CHGNet 0.3.0 (machine-learned potential) predicts that InGaScAlO6 in R3 (-0.5% uniaxial strain along [0001]) has a cell volume per atom of 11 A^3/atom.
r2SCAN+D3(BJ) predicts that tellurium-I (-0.8% isotropic strain within the (0001) plane) has a cell volume per atom of 34 A^3/atom. As measured, unstrained Te (P3221) has a volume of 33.77 Å³/atom (diffraction).
DFT-PBEsol predicts that rhombohedral rubidium germanium triiodide in No. 160 has a cell volume per atom of 39 A^3/atom. When RbGeI3 (Pm-3m) is measured, the volume is 43.07 Å³/atom (diffraction).
DFT-PBEsol gives indium aluminum nitride (InAl3N4) in No. 156 (-0.5% isotropic strain within the (0001) plane) a cell volume per atom of 12 A^3/atom.
MACE-MPA-0 (machine-learned potential) predicts that O3-type sodium chromium oxide (at 5 GPa) has a cell volume per atom of 10 A^3/atom.
MACE-MPA-0 (machine-learned potential) predicts that RuNbO4 in Cmmm (-2.4% biaxial strain in the (001) plane) has a cell volume per atom of 11 A^3/atom.
DFT-PBEsol gives barium lanthanum niobium oxide (Ba2LaNbO6) in No. 12 (+1.5% isotropic strain within the (010) plane) a cell volume per atom of 16 A^3/atom. Experiment gives unstrained Ba2LaNbO6 (C2/m) a volume of 15.61 Å³/atom (300 K, diffraction).
DFT-PBEsol predicts that barium strontium zirconium oxide (BaSrZr2O6) in No. 225 has a cell volume per atom of 14 A^3/atom.
MACE-MPA-0 (machine-learned potential) gives TiSnPt2S8 in C2/m a cell volume per atom of 21 A^3/atom.
WC gives SnSb in P4/mmm (-0.75% uniaxial strain along [110]) a cell volume per atom of 29 A^3/atom. When unstrained SnSb (Fm-3m) is measured, the volume is 28.79 Å³/atom (diffraction).
DFT-PBE predicts that wurtzite SiGe in P63mc has a cell volume per atom of 22 A^3/atom.
PET-OMat-S (machine-learned potential) predicts that hafnium zirconium cobalt phosphide (HfZrCoP) in No. 11 (-2.25% uniaxial deformation along [100]) has a cell volume per atom of 16 A^3/atom.
PET-OMat-S (machine-learned potential) predicts that Cd4Mg3SeTe6 in No. 8 (+1% isotropic strain within the (001) plane) has a cell volume per atom of 35 A^3/atom.
GFN1-xTB (tight binding) predicts that GeSi5 in No. 51 (-0.8% uniaxial deformation along [010]) has a cell volume per atom of 22 A^3/atom.
PET-OMat-S (machine-learned potential) predicts that BiSbN2Cl2 in No. 65 (at 1.5 GPa) has a cell volume per atom of 20 A^3/atom.
DFT-PBE predicts that NaFeO2 (sodium ferrite) in No. 12 (+1.5% isotropic strain within the (001) plane) has a cell volume per atom of 11 A^3/atom. Experimentally, unstrained NaFeO2 (Pna21) has a volume of 13.60 Å³/atom (diffraction).
DFT-PBE predicts that LiMn2N2F2 in Cm (+1% biaxial strain in the (001) plane) (remark: not the ground state) has a cell volume per atom of 12 A^3/atom.
DFT-PBE gives SnGe3Si8 in No. 156 (+2% uniaxial deformation along [0001]) a cell volume per atom of 23 A^3/atom.
PBE+U predicts that MnP2O7 in P21 has a cell volume per atom of 12 A^3/atom.
PET-OMAD-S (machine-learned potential) gives AgSn2 in P6/mmm (at 4 GPa) a cell volume per atom of 22 A^3/atom.
PET-OMat-S (machine-learned potential) gives PtCo7Ge7Si in Cm (-2% biaxial strain in the (010) plane) a cell volume per atom of 13 A^3/atom.
PET-OMat-S (machine-learned potential) predicts that the Ir-Ru compound IrRu3 in No. 221 has a cell volume per atom of 14 A^3/atom.
PET-OMAD-S+D3(BJ) (machine-learned potential) gives orthorhombic barium diiodide a cell volume per atom of 38 A^3/atom. In experiments on it, the volume is 42.18 Å³/atom (diffraction).
MACE-MPA-0 (machine-learned potential) predicts that indium copper oxide (In3Cu5O4) in No. 12 (at 15 GPa) has a cell volume per atom of 13 A^3/atom.